{"formula": "CuPt-ordered In2AsSb", "sg": "R3m", "xc": "vdW-DF2", "calculated band-gap energy [eV]": 0.0, "experimental value": "InAs0.50Sb0.50 (alloy, zinc blende, F-43m): band gap = 0.11 eV (film, 5 K, magneto-infrared transmission)"}
{"formula": "GeSiS4", "sg": "I-4", "xc": "GGA-PBEsol", "calculated band-gap energy [eV]": 2.3}
{"formula": "Mg2STe", "sg": "I-42d", "xc": "HSE", "calculated band-gap energy [eV]": 3.4}
{"formula": "NaAg2Cl3", "sg": "I4/mmm", "xc": "DFT-LDA", "calculated band-gap energy [eV]": 1.1}